Computed values

| crystal | space group | case | theory | remark | result | measured |
|---|---|---|---|---|---|---|
| PdPt5Cu2 | #139 | - | EAM (force field) | - | volume 14 Å³ per atom | - |
| MgCdZn2O4 | #160 | - | N12 | - | m_e* 0.22 m_0 | - |
| Cd4SeS2Te | Cm | - | DFT (r2SCAN) | - | volume 29 Å³ per atom | - |
| In2Ga2AlSb5 | #119 | - | DFT (r2SCAN) | - | ρ 5.305 g/cc; average nearest-neighbour interatomic distance 2.709 angstrom; a 4.462 angstrom; c 31.59 angstrom; average distance from the Sb site to its 4 nearest neighbors 2.735 angstrom | - |
| FeCoB2 | #44 | keeping the FeRuB2 lattice | DFT (LDA) | - | net magnetic moment μ 0.0 Bohr magnetons per atom | - |
| Al7As2Sb5 | #160 | - | DFT (PBEsol) | - | m_e* 0.10 m_0 | - |
| 6H-PbI2 | - | - | r²SCAN+rVV10 | - | a 4.560 angstrom; c 21.19 angstrom; ρ 6.019 g/cc; average nearest-neighbour interatomic distance 3.236 angstrom | a = 4.557 Å (10-layer polytype, X-ray diffraction); PbI2 (P-3m1): density 6.3 g/cm³ (single crystal) |
| La3N2 | #166 | keeping the Y3N2 lattice | r²SCAN+D3(BJ) | - | calculated E_gap 0.0 eV | - |
| Ba2Pb3SnS6 | #5 | - | SCAN | doubtful: it includes the strain energy of another functional's geometry | mixing energy relative to Ba5SnS6 and Pb5SnS6 in the C2/m structure -2.370 meV per atom | - |
| KInW2O8 | #164 | - | DFT (r2SCAN) | - | ρ 5.050 g/cc; average nearest-neighbour interatomic distance 1.887 angstrom; a 5.853 angstrom; c 7.199 angstrom; average distance from the K site to its 20 nearest neighbors 3.367 angstrom | - |
| AuBS2 | #4 | - | hybrid DFT (HSE06) | - | calculated E_gap 1.5 eV | - |
| ZrTiSi | P4/nmm | - | vdW-DF-cx | - | electronic density of states near the Fermi level (within about 0.4 eV) 0.850 states/eV per atom | - |